Al₄As₃P in P3m1
functional: SevenNet-l3i5+D3(BJ) (machine-learned potential)
GH: 32.08 GPa
Young's modulus (Voigt–Reuss–Hill average): 84.80 GPa
C11: 127.7 GPa
C12: 63.68 GPa
C13: 47.01 GPa
C33: 142.4 GPa

Bi2Ga2Al2Se9 in Pbam
functional: GGA-PBEsol
volume: 26.8 Å³/atom

ScBi2InO6 in R-3
functional: GGA-PBEsol
GH: 55.90 GPa
Young's modulus (Voigt–Reuss–Hill average): 141.0 GPa
C11: 215.9 GPa
C12: 88.39 GPa
C13: 43.96 GPa

Rb3PdCoO4 in Cmcm
functional: PBE+U
lattice parameter a: 6.356 Å
cell length b: 9.861 Å
c-axis length: 11.13 Å

FeSi-type MnSi
functional: SCAN
remark: doubtful: it includes the strain energy of another functional's geometry
formation enthalpy: -0.38 eV per atom
measured: formation enthalpy -58.8 kJ/mol (298 K)

CuLu₃S₃Te₂ in P6̄2m
functional: GGA-PBE
electron effective mass: 0.54 m₀

Nb₃Ta₅C₈ in R3m
functional: PET-OMAD-S (machine-learned potential)
volume: 11.0 Å³/atom

Zn2SnSiO6 in R3, +3% biaxial strain in the (11-20) plane
functional: PET-MAD-S 1.6 (machine-learned potential)
volume: 10.2 Å³/atom

2H-WS₂, uniaxial strain ε = -1.5% along [112̄0]
functional: r2SCAN+D3(BJ)
remark: doubtful
electron effective mass: 0.52 m₀

La₂NP in R3̄m, ε_biax = -4.5% in the (0001) plane
functional: GGA-PBE
lattice parameter a: 3.807 Å
c-axis length: 20.64 Å
density: 6.206 g cm⁻³
mean nearest-neighbour distance: 2.732 Å
shortest center-to-vertex distance in the P coordination polyhedron: 2.925 Å
maximum distance from P to its first-shell neighbors: 2.925 Å

PbAl2HfO6 in R32
functional: GGA-PBEsol
electron effective mass: 0.86 m₀

ScInO₃ in C2/m
functional: SevenNet-0+D3(BJ) (machine-learned potential)
softest optical mode frequency at q = 0 (negative if unstable): 50.22 cm-1

Cr₂FeS₄ in Fd3̄m, uniaxial strain ε = -1.2% along [110]
functional: GGA-PBEsol
density of electronic states g(E) within roughly 0.4 eV on either side of the Fermi level: 0.524 states/eV per atom
spin polarization ratio near the Fermi energy: 77.02 %
largest local magnetic moment (spin contribution): 2.639 μ_B
strain energy per atom: 0.753 meV/atom
uniaxial stress (tension positive): -1.237 GPa
measured: unstrained Cr2FeS4 (Fd-3m): ordered moment 4.2 μB (powder, for Fe, neutron diffraction)

Pb2ZrSnO6 in Pmm2
functional: GGA-PBE
formation enthalpy: -1.95 eV per atom

AlSc₅N₆ in P3̄m1
functional: WC
remark: doubtful: so small a gap may close between the k-points
computed VBM–CBM gap: 0.02 eV

lonsdaleite Si, ε_biax = +3.6% in the (0001) plane
functional: LDA
strain energy per atom: 34.60 meV/atom
direction-averaged in-plane stress σip (positive for tension): 7.377 GPa

Al₃In₂N₅ in R3m
functional: PET-OMat-S (machine-learned potential)
volume: 12.7 Å³/atom

monoclinic NaOH in P2₁/m
functional: GW (G0W0@PBE)
computed direct gap Eg,dir: 5.866 eV

zinc-blende ZnSe in F4̄3m, uniaxial strain ε = +1% along [111]
functional: B3PW91
computed direct gap Eg,dir: 2.489 eV
measured: unstrained ZnSe (zincblende, F-43m): band gap 2.82 eV (direct)

AlIn₂N₃ in P3̄m1, uniaxial strain ε = +1.2% along [112̄0]
functional: GGA-PBEsol
orientationally averaged effective hole mass (harmonic average): 0.628 m₀
strain energy per atom: 1.281 meV/atom
uniaxial stress (tension positive): 3.170 GPa

BiVC2 in R3m
functional: MACE-MPA-0+D3(BJ) (machine-learned potential)
formation enthalpy: 0.88 eV per atom

Mg4NPCl2 in I-4m2
functional: PET-OMAD-S (machine-learned potential)
remark: without LO-TO splitting
ω_max(Γ): 618 cm-1

Sn₆Cu₅Au in P3̄m1
functional: GGA-PBEsol
formation enthalpy: -0.10 eV per atom

MgHfSi2O7 in C2, +2.4% biaxial strain in the (010) plane
functional: GGA-PBEsol
electron effective mass: 0.51 m₀

Mg₂PCl in P6̄m2
functional: r²SCAN
formation enthalpy: -1.12 eV per atom

Ta₂Se₈I in I422
functional: PET-MAD-S 1.6 (machine-learned potential)
volume: 27.8 Å³/atom

GeSi₃ in C2/m
functional: GFN1-xTB (tight binding)
volume: 22.5 Å³/atom

Al3As2Sb in I-4m2, -0.75% uniaxial strain along [001]
functional: r²SCAN
orientationally averaged effective hole mass (harmonic average): 0.242 m₀
strain energy per atom: 0.310 meV/atom
uniaxial stress (tension positive): -0.527 GPa

Ir₃CoHf₄Sb₄ in P4̄3m
functional: LDA
bulk modulus B0: 185 GPa

IrNi3Ge2Si2 in Pm
functional: PET-OMat-S (machine-learned potential)
GH: 63.44 GPa
Young's modulus (Voigt–Reuss–Hill average): 167.9 GPa
Poisson's ratio (Voigt–Reuss–Hill average): 0.323
isotropic aggregate VP: 5.275 km/s
shear sound speed (polycrystalline): 2.697 km/s
elastic Debye temperature θD: 377.3 K

BiSbTe₃, nanosheet, in-plane strain: +6%, biaxial
functional: PBE+D3
computed VBM–CBM gap: 0.20 eV

Rb2Nb4Cr2O13 in C2/m
functional: r²SCAN
largest local magnetic moment (spin contribution): 3.650 μ_B